Calculated properties

- Ca3FeN3 (P63/m), +1% biaxial strain in the (0001) plane, other dimensions held: GGA-PBEsol net magnetic moment μ 0.00 μB per atom
- CoV2RuO6 (R3), +2% biaxial strain in the (0001) plane, other dimensions held: r²SCAN (remark: doubtful) net magnetic moment μ 0.50 μB per atom
- rhombohedral Hf4VCN4 (#160), lattice fixed to that of Hf4ZrCN4: GGA-PBE net magnetic moment μ 0.05 μB per atom
- hexagonal MnCoP (#189): rev-vdW-DF2 net magnetic moment μ 0.99 μB per atom; vs expt.: MnCoP (Pnma): saturation moment per atom = 1.01 μB (powder, magnetization)
- orthorhombic VFeS2F2 (#25), P = 8 GPa: SCAN net magnetic moment μ 0.50 μB per atom
- FePd3B2 (Fmm2), on the lattice of FeNi3B2: GGA-PBE net magnetic moment μ 0.23 μB per atom
- tetragonal Ba2CoS2Br2 (#139), FM spin arrangement: GGA-PBE (remark: doubtful) net magnetic moment μ 0.32 μB per atom
- Mn6AlGaC2 (Fm-3m), spins ferromagnetic: optB88-vdW net magnetic moment μ 0.77 μB per atom
- rhombohedral Mn3SeO6 (#146): LAK net magnetic moment μ 0.70 μB per atom
- orthorhombic V3CrO8 (#65), ε_biax = +1.5% in the (001) plane: revPBE net magnetic moment μ 0.41 μB per atom
- Sr2CuSbO6 (Fm-3m): LDA net magnetic moment μ 0.00 μB per atom
- AlVAs2I2 (Cm), -4.5% uniaxial strain along [010]: LDA net magnetic moment μ 0.00 μB per atom
- tetragonal MnMoB2 (#119): GGA-PBE net magnetic moment μ 0.44 μB per atom
- Ba2VGaO5 (Ima2): PBE+U net magnetic moment μ 0.00 μB per atom
- Fe3Pt2Mn3 (P-4m2): LDA (remark: not the ground state) net magnetic moment μ 1.91 μB per atom
- cubic Co2NiSn (#216): PW91 net magnetic moment μ 0.67 μB per atom
- tetragonal TiCrN2 (#123), ε_biax = -2.4% in the (110) plane: GGA-PBEsol net magnetic moment μ 0.58 μB per atom
- MnPSe3, two-dimensional crystal: LDA (VWN) net magnetic moment μ 0.36 μB per atom
- hexagonal CoCu (#187): GGA-PBEsol net magnetic moment μ 0.84 μB per atom
- tetragonal Sn2FeNbO6 (#123): GGA-PBE net magnetic moment μ 0.31 μB per atom
- triclinic Li4MnFe3O8 (#2): PBE+U net magnetic moment μ 0.06 μB per atom
- CoCu2Ag (P2/m): revTPSS net magnetic moment μ 0.45 μB per atom
- tetragonal SrCu2B2O6 (#140), ε_biax = +2% in the (100) plane: GGA-PBE (remark: not the ground state; doubtful) net magnetic moment μ 0.18 μB per atom
- orthorhombic Sb2TiAlO6 (#25): r²SCAN net magnetic moment μ 0.08 μB per atom